Comparing methods with experiment: volume

C8H8B2F4 (P21/c). Calculations give 9.27 Å³/atom with r²SCAN+rVV10. Measurements give 10.03 Å³/atom (150 K, diffraction).

CaZnGe2O6 (C2/c). Calculations give 13.34 Å³/atom with r2SCAN meta-GGA. Experiment gives 12.01 Å³/atom (298 K, diffraction).

C5H8Cu2N4 (Pna21). Calculations give 10.17 Å³/atom with r²SCAN+rVV10. Measurements give 10.85 Å³/atom (diffraction).

KPrF4 (Pnma). Calculations give 15.37 Å³/atom with r2SCAN meta-GGA and 15.09 Å³/atom with r²SCAN+rVV10. In the lab it is 15.40 Å³/atom (293 K, diffraction).